HSE gives B-Gd2O3 a volume of 14 Å³/atom. When Gd2O3 (Ia-3) is measured, the volume is 15.70 Å³/atom (diffraction).

r²SCAN predicts that LiFeSe2 in Pna21 has a volume of 23 Å³/atom.

r²SCAN gives U2Ta6N7 in Fm-3m a volume of 12 Å³/atom.

HSE gives Ba3(BO3)2 in R-3c a computed least direct gap of 6.08 eV.

evGW0 predicts that Zr3TiO8 in I-42m has a computed band gap of 5.9 eV.

r²SCAN+U predicts that Na2CoCl4 in Pnma has a volume of 25 Å³/atom.

r²SCAN+rVV10 gives vacancy-ordered double perovskite Cs2PtI6 an energy of formation of -1.0 eV/atom.

r²SCAN+rVV10 predicts that Co2S2BrCl in Pmm2 has an exfoliation energy of 17.4 meV/Å², a depth of a free layer's highest filled level below the vacuum's of 6.42 eV, a net moment of a free layer of 0 μB per nm², a computed excess of a free layer's least direct gap over its band gap of 0.00 eV and a computed excess of a free layer's band gap over the crystal's of 0.20 eV.

HSE predicts that CaAl2P2 in P63/mmc has a computed least direct gap of 2.48 eV, a density of 2.43 g/cm³ and an energy above competing phases of 17 meV/atom.

r²SCAN predicts that NiCuAl2 in Fm-3m has a volume of 12 Å³/atom.

HSE predicts that Hf2GeO6 in P321 has an energy of formation of -3.0 eV/atom.

r²SCAN+rVV10 gives MgMnVSe3 in P3m1 a volume of 20 Å³/atom.

r²SCAN+U gives HgNi3SbO8 in R-3m a density of 5.61 g/cm³, an energy above competing phases of 89 meV/atom and a states at Fermi level of 0.16 per eV per atom.

r²SCAN+D4 predicts that Ac2GeI2 in R-3m has a volume of 41 Å³/atom.

r²SCAN gives ZrRhSi in Pnma a volume of 16 Å³/atom.

r²SCAN gives Ti2NbRu in Fm-3m (remark: the magnetic order is undecided) a net moment of 0.1 μB/atom.